First-principles data

We ran r2SCAN meta-GGA on BaSr4O5 (I4/m) and found that its clamped-ion permittivity ε∞ computed with the r2SCAN functional is 3.61.
When KGaF4 (P4/mmm) is calculated with r2SCAN meta-GGA, the formation energy is -2.98 eV per atom.
We ran VASP (PBEsol) on a doped diamond (C) sample (dopant B, dopant density 10^20.1/cm³, growth temp. 1700 °C) (remark: an upper limit) and found that its log10 of the compensating charge density in e/cm³ is 12.
We ran r²SCAN+rVV10 on As4Se6 (Fd-3m, no. 227) and found that its net magnetic moment μ is 0.00 μ_B/atom.
We ran r2SCAN meta-GGA on In2Hf4N3 (P-3m1) and found that its ρ is 11.89 g/cm^3, its energy relative to the most stable decomposition products is 62 meV/atom, its crystal binding energy relative to isolated atoms is 6.27 eV per atom and its density of states at the Fermi energy is 0.35 per eV per atom.
When CsYZnSe3 (Cmcm, no. 63) (spin-unpolarized) is calculated with r²SCAN+rVV10, the ρ is 4.90 g/cm^3 and the crystal binding energy relative to isolated atoms is 4.15 eV per atom. When CsYZnSe3 (orthorhombic, Cmcm) is measured, the density is 4.864 g/cm³ (single crystal, 153 K, X-ray density).
We ran r²SCAN+rVV10 on CsBO2 (C2, no. 5) and found that its net magnetic moment μ is 0.00 μ_B/atom.
We ran r²SCAN+rVV10 on cubic perovskite RbPaO3 and found that its ρ is 7.26 g/cm^3, its energy relative to the most stable decomposition products is -160 meV/atom and its crystal binding energy relative to isolated atoms is 6.64 eV per atom.
When Cs2Sn2O3 (I-4m2, no. 119) is calculated with HSE06 hybrid DFT, the calculated direct band gap is 2.49 eV.
We ran r²SCAN+D4 on YI3 (R-3) and found that its mean atomic volume is 43.5 Å³ per atom. Experiment gives it a volume of 42.23 Å³/atom (293 K, diffraction).
We ran our DFT code (r²SCAN) on the 4H polytype of SiC containing 10^17.5 Al atoms/cm³ and 10^17.2 Sn atoms/cm³ as dopants after growth at 1850 °C in a 10^−1 bar hydrogen ambient with anion share 0.5 (remark: hydrogen from H2 or its compound with the anion, whichever gives it the lower chemical potential) and found that its log₁₀(p/cm⁻³) is 17.09, its log10 of the compensating charge density in e/cm³ is 13.01 and its solute supersaturation Δμ is 0.450 eV.
We ran r²SCAN+rVV10 on TlMgCl3 (Pnma) and found that its calculated direct band gap is 4.72 eV.
We ran learned potential, on a structure that it relaxed and DFT didn't on a (210)-oriented WNiP surface (Pnma, no. 62) and found that its C adsorption energy from a machine-learned potential (structure relaxed with the same potential) is 2.52 eV, its O adsorption energy from a machine-learned potential (structure relaxed with the same potential) is -0.56 eV and its E_ads(C) − E_ads(O) (MLIP relaxation and energies) is 3.08 eV.
We ran DFT (PBE) on TiNiPt2 (I4/mmm) and found that its mean atomic volume is 14.3 Å³ per atom.
When Ra2Pd2AgTl (Cm, no. 8) is calculated with r2SCAN meta-GGA, the ρ is 9.18 g/cm^3, the energy relative to the most stable decomposition products is 24 meV/atom, the crystal binding energy relative to isolated atoms is 3.08 eV per atom and the density of states at the Fermi energy is 0.58 per eV per atom.
We ran r2SCAN meta-GGA on the (001) surface of Hf3Be4H (Imm2) and found that its surface energy σ is 1.94 J m-2.
We ran HSE06 hybrid DFT on Mg3TeO6 (R-3, no. 148) and found that its calculated direct band gap is 5.34 eV.
We ran r2SCAN meta-GGA on UPb3 (Pm-3m, no. 221) and found that its ρ is 12.44 g/cm^3, its energy relative to the most stable decomposition products is -26 meV/atom, its crystal binding energy relative to isolated atoms is 3.62 eV per atom and its density of states at the Fermi energy is 0.62 per eV per atom. In experiments on UPb3 (Pm-3m), the density is 12.93 g/cm³ (L12, X-ray density, X-ray powder diffraction).
When GaIn3P4 grown cation-first on GaAs that is strained by −0.9% is calculated with our DFT code (r²SCAN) (remark: positive if it keeps its carrier in the second material), the ΔEv is 0.258 eV and the conduction-band offset ΔEc is 0.131 eV.
When BiZr2F11 (Pba2, no. 32) is calculated with BEEF-vdW, the mean atomic volume is 15.7 Å³ per atom.
When Al–0.17% Y with a grain size of 80 nm and Σ5(310) grain boundaries is calculated with DFT (PBE), the segregation energy E_seg is -1.41 eV.
When BiCuMnO6 (P312) is calculated with r2SCAN meta-GGA, the ρ is 7.32 g/cm^3, the energy relative to the most stable decomposition products is 94 meV/atom, the crystal binding energy relative to isolated atoms is 4.08 eV per atom and the density of states at the Fermi energy is 0.06 per eV per atom.
We ran r²SCAN+rVV10 on a (21-31)-oriented ThIr2H2 surface (P6/mmm, no. 191) and found that its work function Φ is 3.87 eV.
When Sc3Te4I (Cm, no. 8) is calculated with r²SCAN+rVV10, the formation energy is -1.41 eV per atom.
We ran VASP (PBEsol with hybrid band edges) on gallium-doped Si–5% Ge alloy grown at 700 °C with a dopant concentration of 10^15.4 cm⁻³ (remark: in holes, at the solubility limit) and found that its log10 of the maximum achievable doping in cm⁻³ is 19.01.
When LuRu (Pm-3m, no. 221) is calculated with r²SCAN+rVV10, the formation energy is -0.45 eV per atom.
When BiHg2Hf4N3 (P-6m2, no. 187) is calculated with r2SCAN meta-GGA, the net magnetic moment μ is 0.00 μ_B/atom.
When the (100) surface of LaMgNi4 (F-43m) is calculated with r²SCAN+rVV10, the surface energy σ is 1.65 J m-2.
When a (0001)-oriented CaGaSiH surface (P3m1, no. 156) is calculated with r²SCAN+rVV10 (remark: may be polar), the surface energy σ is 0.79 J m-2.
When Li2ZnO2 (P-4m2) is calculated with DD-r²SCANH with spin-orbit coupling, the bandgap difference (lowest direct − fundamental, DD-r2SCANH) is 0.00 eV.
We ran DFT (PBE) on BaRh3B2 (P6/mmm, no. 191) and found that its formation energy is -0.43 eV per atom.
We ran r2SCAN meta-GGA on a (10-13)-oriented LaCuSi surface (P63/mmc, no. 194) and found that its surface energy σ is 1.27 J m-2.